PBE+D3(BJ) gives ZrBr3Cl (P1) a ΔEf of -1.73 eV/atom.
r²SCAN gives calcium carbide (I4/mmm) a ΔEf of -0.21 eV/atom. As measured, it has a formation enthalpy of -62.7 kJ/mol, or -0.217 eV/atom (298 K).
GGA-PBE predicts that AgAuCu3Al5 (Cm) has a ΔEf of -0.19 eV/atom.
r²SCAN predicts that Hf5C2N3 (R-3m) (remark: doubtful: it includes the strain energy of another functional's geometry) has a ΔEf of -1.65 eV/atom.
r²SCAN gives cubic germanium telluride (remark: doubtful: it includes the strain energy of another functional's geometry) a ΔEf of 0.01 eV/atom. When GeTe (R3m) is measured, the formation enthalpy is -7.8 kcal/mol (298 K).
PW91 gives a sheet of Mo3WP4Br4 (remark: doubtful: it includes the strain energy of another functional's geometry) a ΔEf of -0.16 eV/atom.
GGA-PBEsol predicts that RuCo3Si8 (Cmmm) has a ΔEf of -0.51 eV/atom.
r2SCAN+D3(BJ) gives lanthanum aluminate (Imma) a ΔEf of -3.68 eV/atom. Measurements on LaAlO3 (perovskite, R-3c) find a formation enthalpy of -1801.6 kJ/mol (298 K).
PET-OMAD-S (machine-learned potential) gives CsRbCu2Hf2N4 (I-42m) a ΔEf of -0.68 eV/atom.
r²SCAN gives BiSbV2O8 (P422) a ΔEf of -1.99 eV/atom.
PET-OMat-S (machine-learned potential) predicts that Mn2Fe3 (Immm) has a ΔEf of 0.03 eV/atom.
DFT-LDA gives Bi2O2Se (I4/mmm) (remark: doubtful: it includes the strain energy of another functional's geometry) a ΔEf of -1.15 eV/atom. Measurements on Bi2O2Se (I4/mmm) find a formation enthalpy of -437.7 kJ/mol (298 K, temperature dependence of measured decomposition pressure).